Simulation summary

Al2 Mo1 Ni1 (space group Fm-3m) (+3% (001) biaxial strain) was studied in HSE06, where its calculated bandgap energy equals 0.00 eV. Within DSH, Ge1 Pd1 S4 (space group P-1) is found to have a calculated bandgap energy of 1.14 eV. Pb5 Si2 Sn1 (space group I-4) was studied in HSE06, where its calculated bandgap energy equals 0.00 eV. silicon phosphide (space group R3m) was studied in LDA (remark: doubtful: the gap is so narrow that the bands may be crossed or inverted), where its calculated bandgap energy equals 0.13 eV. When SiP (Cmc21) is measured, the band gap is 1.71 eV. Sc2TiN3 (space group I4/mmm) was studied in r2SCAN+rVV10, where its calculated bandgap energy equals 0.00 eV. Within HSE06, Ba2 Hf1 O6 Zr1 (space group Fm-3m) (20 GPa) is found to have a calculated bandgap energy of 5.14 eV. Within HSE06, ordered MgSe0.5Te0.5 (space group R-3m) (-0.5% [1-100] uniaxial strain) is found to have a calculated bandgap energy of 1.10 eV. Na3AuI2 (space group I4/mmm) was studied in HISS+SOC, where its calculated bandgap energy equals 2.88 eV.